Simulation summary

Within r²SCAN, alpha-lead fluoride is found to have a bulk modulus of 52 GPa. In the lab, it shows a bulk modulus of 66 GPa (PbCl2 type). YMgGa3 (space group Cmcm) was studied in r²SCAN, where its bulk modulus equals 70 GPa. Within r2SCAN+rVV10, C16H20CaO12P2 (space group P-1) is found to have a bulk modulus of 21 GPa. Ba2CaSb2 (space group Ibam) was studied in r2SCAN+rVV10, where its bulk modulus equals 30 GPa. Within r2SCAN+rVV10, Y3AlC3 (space group Pmma) is found to have a bulk modulus of 89 GPa. MnPt5P (space group P4/mmm) was studied in r²SCAN, where its bulk modulus equals 227 GPa. La2ZnGa (space group Fm-3m) was studied in r²SCAN, where its bulk modulus equals 52 GPa. SrSn3S4 (space group Pm) was studied in r2SCAN+rVV10, where its bulk modulus equals 42 GPa. Within r²SCAN, K2TeClF5 (space group P21/c) is found to have a bulk modulus of 19 GPa. YAu8Al2 (space group C2/m) was studied in r²SCAN, where its bulk modulus equals 121 GPa. Within r2SCAN+rVV10, Na2TlInSe4 (space group I-4) is found to have a bulk modulus of 23 GPa. Within r2SCAN+rVV10, KHCl2 (space group I4/mcm) is found to have a bulk modulus of 19 GPa. Within r²SCAN, Pd2ZnAl (space group P4/mmm) is found to have a bulk modulus of 163 GPa. Within r²SCAN, Ca3Au2Sn (space group P4/mmm) is found to have a bulk modulus of 52 GPa. Within r2SCAN+rVV10, C8H24FeGe4N2S10 (space group I-4) is found to have a bulk modulus of 19 GPa. Within r2SCAN+U, Na2Mn3O7 (space group P-1) is found to have a bulk modulus of 92 GPa. AlSiP (space group R3m) was studied in r²SCAN, where its bulk modulus equals 91 GPa. Y4MgMn3O12 (space group P-1) was studied in r2SCAN+U, where its bulk modulus equals 178 GPa. Within r²SCAN, Nb12Bi3Sb (space group Pmmm) is found to have a bulk modulus of 171 GPa. Within r²SCAN, yttrium borate (space group Cmcm) is found to have a bulk modulus of 176 GPa. Experiment gives YBO3 (monoclinic pseudo-vaterite, C2/c) a bulk modulus of 164 GPa (high-pressure powder XRD). Within r2SCAN+rVV10, C10H13NaO9 (space group P-1) is found to have a bulk modulus of 17 GPa. Within r²SCAN, BaZn2 (space group Imma) is found to have a bulk modulus of 31 GPa. Within r²SCAN, ScPd3Zn2 (space group Cmmm) is found to have a bulk modulus of 144 GPa. Within r²SCAN, Sc4Ni2PtCu (space group R-3m) is found to have a bulk modulus of 119 GPa. PdAu5 (space group Cmmm) was studied in r²SCAN, where its bulk modulus equals 158 GPa. Within r²SCAN, ScMgNiZn (space group F-43m) is found to have a bulk modulus of 90 GPa. Within r2SCAN+rVV10, BaSr2As2 (space group P-3m1) is found to have a bulk modulus of 33 GPa. Hf4CoGa3 (space group Pmm2) was studied in r²SCAN, where its bulk modulus equals 133 GPa. filled skutterudite YOs4P12 was studied in r²SCAN, where its bulk modulus equals 188 GPa. Experimentally, it has a bulk modulus of 189 GPa (filled skutterudite). CaScRh (space group P4/nmm) was studied in r²SCAN, where its bulk modulus equals 57 GPa. C8H8O4Zn (space group P-1) was studied in r2SCAN+rVV10, where its bulk modulus equals 18 GPa. La3VO5(OH)3 (space group P21/m) was studied in r2SCAN+U, where its bulk modulus equals 95 GPa.